First-principles data

AM05 run on tetragonal Ni2NpSi2 (I4/mmm) finished: density of states within about 0.4 eV of the Fermi energy = 2.146 states/eV per atom, electron spin polarization in an energy window around EF = 24.81 %, maximum local spin moment = 3.270 Bohr magnetons
SevenNet-0 (machine-learned potential) run on monoclinic titanium orthosilicate (P21) finished: shear modulus (VRH average) = 22.26 GPa, polycrystalline Young's modulus (Hill) = 43.60 GPa, Poisson's ratio νH in the Hill approximation = -0.021, longitudinal sound velocity vl (polycrystalline) = 4.586 km s⁻¹, polycrystalline transverse sound velocity = 3.276 km s⁻¹, elastic-constant Debye temperature TD = 398.0 K
mBEEF run on monoclinic cesium hexabromotantalate(V) (C2/m) finished: enthalpy of formation = -1.4 eV per atom
optPBE-vdW run on hexagonal LaPd3 (P63/mmc) finished: mean atomic volume = 19 Å3/atom; vs measured: LaPd3 (Pm-3m): volume = 18.85 Å³/atom (diffraction)